DFT results

Compound & Symmetry & System & Theory & Remark & Theoretical band gap [eV] & experiment \\
\hline
β-Sn3N4 & P63/m & - & PBE & - & 0.00 & Sn3N4 (γ, spinel, Fd-3m): band gap 1.55 eV \\
wurtzite-derived zinc silicon nitride & - & (1 0 0)-oriented surface, d_slab = 5.2 Å & HSE06@PBE & - & 3.57 & - \\
Ge3C & R3m & (11-20)-oriented surface, d_slab = 7.2 Å & PBE & - & 0.00 & - \\
AlScBiLaO6 & I-4 & - & PBE0 & - & 4.18 & - \\
theta-alumina & C2/m & (1 0 0)-oriented surface, d_slab = 17.4 Å & HSE06+D3(BJ) & - & 5.94 & bulk Al2O3 (θ, C2/m): band gap 7.4 eV \\
ordered MoSe0.5S1.5 & - & nanosheet & HSE03 & - & 1.92 & - \\
PtHfTe4 & C2/m & - & PBE+D3(BJ) & - & 0.00 & - \\
potassium (K) & - & slab cut parallel to the (0001) plane, thickness of about 8 Å, with substitution of the outermost K by Rb & PBE+D3(BJ) & - & 0.00 & - \\
Ca4PAsI2 & C2/m & (0 1 0)-oriented surface, d_slab = 8.7 Å & HSE06@PBE & - & 2.06 & - \\
molybdenum tetraphosphide (MoP4) & C2/c & (0 0 1)-oriented surface, d_slab = 8.1 Å & PBEsol & - & 0.00 & - \\
Pb3Ca2Sb3 & P-4m2 & - & r2SCAN & - & 0.00 & - \\
3R-MoSSe & - & nanosheet, 3L & r2SCAN & - & 0.38 & MoSSe (P3m1): band gap 1.96 eV (film, 1 layer, 13 K, scanning tunnelling spectroscopy) \\
Pt3Ta & Pmmn & (1 0 0)-oriented surface, d_slab = 9.1 Å & r2SCAN & - & 0.00 & - \\
Cr2WSi6 & C222 & (0 0 1)-oriented surface, d_slab = 19.2 Å & PBEsol & doubtful & 0.00 & - \\
AlInZnO4 & Imma & - & HSE06 & - & 3.87 & - \\
CdSe & Fm-3m & (110) surface, 6.0 Å film & LDA & - & 0.00 & bulk CdSe (hexagonal (α)): band gap 1.7 eV (direct) \\